Calculated properties

CuAu-ordered CuInS2 (space group P-4m2), Fe substituting for Cu, 1 in 8 | r2SCAN+rVV10 | energy of substitution: 0.66 eV
orthorhombic CaNbO₃ (100), 5.6 Å thick film | r2SCAN | density of states within about 0.2 eV of the Fermi energy: 0.412 states/eV per atom
Ca₂PtPd (space group Fm-3m, #225) | r2SCAN | a-axis length: 6.953 Å
Ba₂Sr₂PbTe₅ (space group Amm2, #38) | HSE06 | avg. distance from Ba to its 6 NNs: 3.423 Å
Zr₈CN₂ (space group C2/m, #12) | PET-OMAD-S (machine-learned potential) | VRH shear modulus G: 63.87 GPa | Young's modulus (Voigt–Reuss–Hill average): 164.2 GPa | Poisson's ratio (Voigt–Reuss–Hill average): 0.285 | polycrystalline longitudinal sound velocity: 5.637 km s⁻¹ | isotropic aggregate V_S: 3.090 km s⁻¹ | Debye characteristic temperature from elastic data: 396.0 K
TiPtNiZn (space group I-4m2, #119), point defect Nb_Ti, 1-in-8 replacement | PBEsol | density of states within about 0.4 eV of the Fermi energy: 0.702 states/eV per atom
MnCoS₂ (space group P-4m2, #115), freestanding sheet, 2L | LDA | density of states within about 0.2 eV of the Fermi energy: 0.669 states/eV per atom
Ti₃Mo₂Co (space group P4/mmm, #123), neutral point defect v_Mo, 24-atom simulation cell | r2SCAN | density of states within about 0.4 eV of the Fermi energy: 0.990 states/eV per atom | spin polarization ratio near the Fermi energy: 4.36 % | net μ_spin per cell: 1.184 Bohr magnetons | maximum spin magnetic moment on a single atom: 1.318 Bohr magnetons
TlCrO₂Cl₂ (space group Pmm2, #25) | LDA | atomic volume: 17.2 Å^3/atom
MgCu5 (space group R32), (10-10) surface, 3.9 Å film | HSE06 (remark: doubtful: it includes the strain energy of another functional's geometry) | γ_surf: 1.31 J m⁻²
rock-salt titanium carbide, point defect Cr_Ti, 6.25% Cr substitution | r2SCAN | density of states within about 0.4 eV of the Fermi energy: 0.269 states/eV per atom
NiPtBi2O8 (space group P2/m), neutral Ni-on-Bi antisite, 24-atom cell | PBEsol+DMFT | highest long-lived on-site d-electron moment in the paramagnetic (PM) phase: 1.567 Bohr magnetons | largest instantaneous d-electron local moment: 1.728 Bohr magnetons
CaMg3Mo4O16 (space group C2) | PBEsol (remark: doubtful) | directional harmonic mean hole mass ⟨1/m_h*⟩⁻¹: 2.890 m_0
cesium graphite (space group P6/mmm, #191) | rSCAN | density of states within about 0.2 eV of the Fermi energy: 0.206 states/eV per atom
AgSnCrSe3 (space group Cmcm), (010) surface, 21.5 Å film | r2SCAN | density of states within about 0.2 eV of the Fermi energy: 0.116 states/eV per atom | spin polarization ratio near the Fermi energy: 82.87 % | maximum spin magnetic moment on a single atom: 3.076 Bohr magnetons
cubic perovskite barium zirconate, point defect As_O, 1-in-24 replacement | HSE06 (remark: doubtful: the cell isn't fully relaxed) | calculated largest gap near E_F: 1.309 eV | calculated HOMO-LUMO energy gap ΔE_HL: 1.193 eV | net μ_spin per cell: 1 Bohr magnetons | maximum spin magnetic moment on a single atom: 0.432 Bohr magnetons; vs expt.: undoped BaZrO3 (Pm-3m): band gap 4.97 eV (powder, 295 K, diffuse reflectance)